DFT results

* ordered In0.2Ga0.8N (I-4, #82), temperature: 300: DFT-HSE06 BTE-predicted c-direction phonon thermal conductivity κph at 300 K in HSE06 82.11 W m⁻¹ K⁻¹ [experimental value: In0.2Ga0.8N (alloy, P63mc): thermal conductivity = 4.7 W/(m K) (film, doped, 125 nm, along c, 295 K, time-domain thermoreflectance)]
* Tm2O2(O2) (C2/m, #12), temperature: 300: DFT-HSE06 BTE-predicted c-direction phonon thermal conductivity κph at 300 K in HSE06 16.29 W m⁻¹ K⁻¹
* CaPdO3 (Cmcm, #63), temperature: 300: DFT-HSE06 BTE-predicted c-direction phonon thermal conductivity κph at 300 K in HSE06 20.81 W m⁻¹ K⁻¹
* LaZnAlP2O (R3m, #160), temperature: 300: DFT-HSE06 BTE-predicted c-direction phonon thermal conductivity κph at 300 K in HSE06 7.56 W m⁻¹ K⁻¹
* Ba2LaTaO6 (P21/c, #14), temperature: 300: DFT-HSE06 BTE-predicted c-direction phonon thermal conductivity κph at 300 K in HSE06 1.09 W m⁻¹ K⁻¹
* luzonite-type In0.25Ga0.75As, temperature: 300: DFT-HSE06 BTE-predicted c-direction phonon thermal conductivity κph at 300 K in HSE06 25.30 W m⁻¹ K⁻¹
* Mg4Zn5V6O24 (I-4), temperature: 300: DFT-HSE06 BTE-predicted c-direction phonon thermal conductivity κph at 300 K in HSE06 0.86 W m⁻¹ K⁻¹
* KCaCrO4F (P21/c, #14), temperature: 300: DFT-HSE06 BTE-predicted c-direction phonon thermal conductivity κph at 300 K in HSE06 1.00 W m⁻¹ K⁻¹
* CuIn4Se6 (P1, #1), temperature: 300: DFT-HSE06 BTE-predicted c-direction phonon thermal conductivity κph at 300 K in HSE06 0.65 W m⁻¹ K⁻¹
* C2ON2 (Pbcn, #60), temperature: 300: DFT-HSE06 BTE-predicted c-direction phonon thermal conductivity κph at 300 K in HSE06 186.86 W m⁻¹ K⁻¹
* Mg5Te4S (I-4m2), temperature: 300: DFT-HSE06 BTE-predicted c-direction phonon thermal conductivity κph at 300 K in HSE06 6.15 W m⁻¹ K⁻¹
* CsTlCu2O2 (Pmmn, #59), temperature: 300: DFT-HSE06 BTE-predicted c-direction phonon thermal conductivity κph at 300 K in HSE06 0.30 W m⁻¹ K⁻¹
* Zn2Mo3O8 (P63mc), temperature: 300: DFT-HSE06 BTE-predicted c-direction phonon thermal conductivity κph at 300 K in HSE06 6.84 W m⁻¹ K⁻¹
* BeGeN2 (I-42d), temperature: 300: DFT-HSE06 BTE-predicted c-direction phonon thermal conductivity κph at 300 K in HSE06 91.68 W m⁻¹ K⁻¹
* RuSeS (P213), temperature: 300: DFT-HSE06 BTE-predicted c-direction phonon thermal conductivity κph at 300 K in HSE06 30.88 W m⁻¹ K⁻¹
* Zn3Al2Ge3P8 (P-4), temperature: 300: DFT-HSE06 BTE-predicted c-direction phonon thermal conductivity κph at 300 K in HSE06 25.80 W m⁻¹ K⁻¹, ΔκL/κL from natural to isotopically pure composition (HSE06, 300 K) 6.0 %
* ζ-V2O5 (C2/m), temperature: 300: DFT-HSE06 BTE-predicted c-direction phonon thermal conductivity κph at 300 K in HSE06 3.71 W m⁻¹ K⁻¹ [experimental value: V2O5 (Pmmn): thermal conductivity = 4.4 W/(m K) (298 K)]
* Pt2Ga2O7 (C2/m, #12), temperature: 300: DFT-HSE06 BTE-predicted c-direction phonon thermal conductivity κph at 300 K in HSE06 8.29 W m⁻¹ K⁻¹
* HgW6O18 (P6), temperature: 300: DFT-HSE06 BTE-predicted c-direction phonon thermal conductivity κph at 300 K in HSE06 8.83 W m⁻¹ K⁻¹
* Cs6Cu2Si2Te7Se (Cm, #8), temperature: 300: DFT-HSE06 BTE-predicted c-direction phonon thermal conductivity κph at 300 K in HSE06 0.35 W m⁻¹ K⁻¹
* ordered Mg0.5Zn0.5O (R-3m, #166), temperature: 300: DFT-HSE06 BTE-predicted c-direction phonon thermal conductivity κph at 300 K in HSE06 9.55 W m⁻¹ K⁻¹
* LiAlW2Si3N8 (Pm, #6), temperature: 300: DFT-HSE06 BTE-predicted c-direction phonon thermal conductivity κph at 300 K in HSE06 7.02 W m⁻¹ K⁻¹
* K2Na2BeP2 (C2/m, #12), temperature: 300: DFT-HSE06 BTE-predicted c-direction phonon thermal conductivity κph at 300 K in HSE06 1.75 W m⁻¹ K⁻¹
* ZnSnN2 (zinc tin nitride) (P-4m2, #115), temperature: 300: DFT-HSE06 BTE-predicted c-direction phonon thermal conductivity κph at 300 K in HSE06 50.71 W m⁻¹ K⁻¹